Calculated properties

We ran PBEsol on Rb4PdPtSe4 (C2/m) (remark: doubtful) and found that its mean high-frequency relative permittivity is 6.295 and its direction-averaged n(0) is 2.509.

When Sr2CaPd3Si6 (#12) (on the lattice of Sr2CaNi3Si6) is calculated with PBEsol (remark: without LO-TO splitting), the highest phonon wavenumber at q = 0 (without LO–TO splitting) is 406 cm⁻¹.

We ran r2SCAN on Na2YAsO4 (P2/m) and found that its mass per unit volume is 4.396 g/cm³, its average nearest-neighbour interatomic distance is 2.276 Å, its a is 5.694 Å, its unit cell dimension b is 3.321 Å, its cell length c is 5.786 Å and its angle β between the conventional lattice vectors a and c is 109.0 degrees.

We ran r2SCAN on Ga6N2P3As (#156) (+3% biaxial strain in the (0001) plane) (remark: without LO-TO splitting) and found that its highest phonon wavenumber at q = 0 (without LO–TO splitting) is 612 cm⁻¹.

When tin tetrahydride (#15) (at 1 GPa) is calculated with r²SCAN+D3(BJ), the lowest zone-center optical phonon frequency (negative if imaginary) is 38.51 cm⁻¹.

When GeNbSi2C3Sn (Cm) is calculated with PBEsol, the B0 is 135 GPa.

We ran HSE06 on WRuNi2 (I4/mmm) (remark: doubtful: it includes the strain energy of another functional's geometry) and found that its formation enthalpy is 0.09 eV per atom.

We ran LDA on TiSi4TaC6 (#156) (-1.2% biaxial strain in the (10-10) plane) and found that its calculated energy band gap is 0.00 eV.

We ran PBEsol on zinc diphosphide (#98) and found that its lowest zone-center optical phonon frequency (negative if imaginary) is 94.65 cm⁻¹, its average lattice thermal conductivity at room temperature is 8.010 W/m·K, its phonon thermal conductivity κph in the plane normal to c at room temperature is 6.693 W/m·K, its c-axis lattice thermal conductivity at room temperature is 10.64 W/m·K and its isotopically pure lattice thermal conductivity κ_pure at room temperature, averaged over x, y and z is 8.226 W/m·K. In experiments on ZnP2 (P41212), the thermal conductivity is 14 W/(m K) (single crystal, 300 K).

When Sc2ZrZn6 (#191) is calculated with PBEsol, the volume is 16.6 Å3/atom.

We ran HSE06 on Cs2Na2HgP2 (#166) and found that its mass per unit volume is 3.731 g/cm³, its average nearest-neighbour interatomic distance is 2.903 Å, its a is 5.311 Å, its cell length c is 31.39 Å and its average P-site bond length (first coordination sphere) is 2.382 Å.

We ran B1WC on γ-germanium(IV) nitride (#227) (at 2.5 GPa) and found that its calculated smallest direct gap is 3.436 eV.

When Ga6P3NSb2 (#8) is calculated with HSE06, the calculated energy band gap is 0.00 eV.

When ramsdellite titania (#62) (at 20 GPa) is calculated with HSE06, the mass per unit volume is 5.116 g/cm³, the average nearest-neighbour interatomic distance is 1.920 Å, the shortest Ti nearest-neighbour distance is 1.912 Å, the distance from Ti to its farthest first-shell neighbor is 2.048 Å and the volumetric strain is -23.91 %. In the lab, TiO2 (TiO2-R (ramsdellite), Pnma) at ambient pressure shows a density of 3.87 g/cm³.

When AgTlSe (#62) (-2.4% biaxial strain in the (010) plane) is calculated with HSE06, the calculated smallest direct gap is 1.156 eV, the E(ε) − E(0) is 4.224 meV/atom and the half-trace of the in-plane stress tensor (compression negative) is -1.161 GPa.

When Li3SbSeS3 (#8) is calculated with PET-OMat-S+D3(BJ) (machine-learned potential), the volume is 21.5 Å3/atom.